tetragonal Al8 Hf1 Mn4 (space group I4/mmm, no. 139) was studied in BLYP, where its cell volume per atom equals 14.7 Å^3/atom.
monoclinic O8 Si3 Sn1 (space group C2/m, no. 12) (-0.5% isotropic strain within the (100) plane) was studied in PBE, where its cell volume per atom equals 9.0 Å^3/atom.
TiWNi4 (space group C2/m) (-2% biaxial strain in the (010) plane) was studied in MACE-MPA-0 (machine-learned potential), where its cell volume per atom equals 12.3 Å^3/atom.
Within PBE, tetragonal barium aluminum tantalate (Ba2AlTaO6) (space group P4/mmm, no. 123) is found to have a cell volume per atom of 13.2 Å^3/atom.
monoclinic Ge5 Hf1 N8 (space group Pm, no. 6) was studied in PET-OMat-S (machine-learned potential), where its cell volume per atom equals 13.5 Å^3/atom.
Within r2SCAN, hexagonal Hg1 S2 Zn1 (space group P6_3mc, no. 186) (ε_[11-20] = +1.6%, uniaxial) is found to have a cell volume per atom of 22.7 Å^3/atom.
tetragonal Ge1 Si7 (space group P-4m2, no. 115) was studied in Tersoff (force field), where its cell volume per atom equals 20.3 Å^3/atom.
Ni3Cu3Sn2 (space group Pmm2) was studied in LDA, where its cell volume per atom equals 12.7 Å^3/atom.
Within PET-OMat-S (machine-learned potential), zinc-blende GaN (space group F-43m) (+2.4% biaxial strain in the (110) plane) is found to have a cell volume per atom of 12.2 Å^3/atom. In the lab, unstrained GaN (P63mc) shows a volume of 11.52 Å³/atom (diffraction).
Ba3Si6N4O9 (space group P3) (-3% biaxial strain in the (0001) plane) was studied in SevenNet-l3i5 (machine-learned potential), where its cell volume per atom equals 14.1 Å^3/atom.
orthorhombic C1 Li1 (space group Immm, no. 71) was studied in PBE, where its cell volume per atom equals 11.7 Å^3/atom. Experimentally, it has a volume of 11.99 Å³/atom (diffraction).
AuCu3-type YIn3 (space group Pm-3m) was studied in WC, where its cell volume per atom equals 24.0 Å^3/atom. In the lab, YIn3 (Pm-3m) shows a volume of 24.33 Å³/atom (diffraction).
Within PBEsol, rhombohedral Pb1 S1 Se1 Sn1 (space group R3m, no. 160) (+1.6% isotropic strain within the (0001) plane) is found to have a cell volume per atom of 26.3 Å^3/atom.
Within PBE, monoclinic As2 B1 Sc1 (space group Cm, no. 8) (+1.5% isotropic strain within the (001) plane) is found to have a cell volume per atom of 17.9 Å^3/atom.
tetragonal Cd2 Mg1 O6 Sn3 (space group P4mm, no. 99) was studied in PBE+D3(BJ), where its cell volume per atom equals 16.3 Å^3/atom.
Within PBE, trigonal Se (space group P3221) (remark: doubtful) is found to have a cell volume per atom of 28.9 Å^3/atom. Measurements on it find a volume of 27.26 Å³/atom (diffraction).
rhombohedral Si11 Sn1 (space group R3, no. 146) (+4.5% isotropic strain within the (0001) plane) was studied in LDA, where its cell volume per atom equals 22.2 Å^3/atom.
Within PBE, cubic manganese metal (Mn) (space group Im-3m, no. 229) is found to have a cell volume per atom of 11.0 Å^3/atom. Experiment gives Mn (I-43m) a volume of 12.21 Å³/atom (298 K, diffraction).
Ti2IrCu (space group P4/mmm) was studied in PET-OMat-S (machine-learned potential), where its cell volume per atom equals 14.7 Å^3/atom.
orthorhombic Ag1 Ca1 (space group Cmcm, no. 63) was studied in PBEsol, where its cell volume per atom equals 25.4 Å^3/atom. In the lab, it shows a volume of 27.22 Å³/atom (diffraction).
tetragonal In1 Pd1 Sn4 Y2 (space group P4/mmm, no. 123) was studied in PET-OMAD-S (machine-learned potential), where its cell volume per atom equals 22.9 Å^3/atom.
NaCl-type lithium hydride (ε_[111] = -0.8%, uniaxial) was studied in PBEsol+D3(BJ), where its cell volume per atom equals 7.2 Å^3/atom. In experiments on unstrained LiH (Fm-3m), the volume is 8.45 Å³/atom (diffraction).
Within PET-OMat-S (machine-learned potential), orthorhombic Cd1 Mg1 Se2 (space group Fdd2, no. 43) is found to have a cell volume per atom of 28.4 Å^3/atom.
Within MACE-MPA-0 (machine-learned potential), rhombohedral O6 Pb2 Sn1 Ti1 (space group R3m, no. 160) is found to have a cell volume per atom of 13.5 Å^3/atom.
trigonal Ge2 Te5 Y2 (space group P-3m1, no. 164) was studied in rVV10, where its cell volume per atom equals 32.2 Å^3/atom.
Within LDA, TaVN2 (space group P-6m2) (at 6 GPa) is found to have a cell volume per atom of 9.2 Å^3/atom.
tetragonal La2 Sb1 (space group I4/mmm, no. 139) was studied in vdW-DF2, where its cell volume per atom equals 36.4 Å^3/atom. Experiment gives it a volume of 32.32 Å³/atom (diffraction).
Within MACE-MPA-0 (machine-learned potential), Ta6NbC7 (space group Immm) (-1% biaxial strain in the (001) plane) is found to have a cell volume per atom of 11.1 Å^3/atom.
monoclinic Mo1 Nb1 W2 (space group Pm, no. 6) (at 4 GPa) was studied in MACE-MPA-0 (machine-learned potential), where its cell volume per atom equals 16.2 Å^3/atom.
trigonal I2 K1 Tl1 (space group P-3m1, no. 164) was studied in PBE, where its cell volume per atom equals 46.1 Å^3/atom.
Within PBE, orthorhombic Ge3 Mn1 Pr2 (space group Fmmm, no. 69) is found to have a cell volume per atom of 22.6 Å^3/atom.
orthorhombic barium titanium oxide (BaTiO3) (space group Amm2, no. 38) (-1.2% isotropic strain within the (100) plane) was studied in revPBE, where its cell volume per atom equals 13.7 Å^3/atom. In the lab, unstrained BaTiO3 (Amm2) shows a volume of 12.87 Å³/atom (diffraction).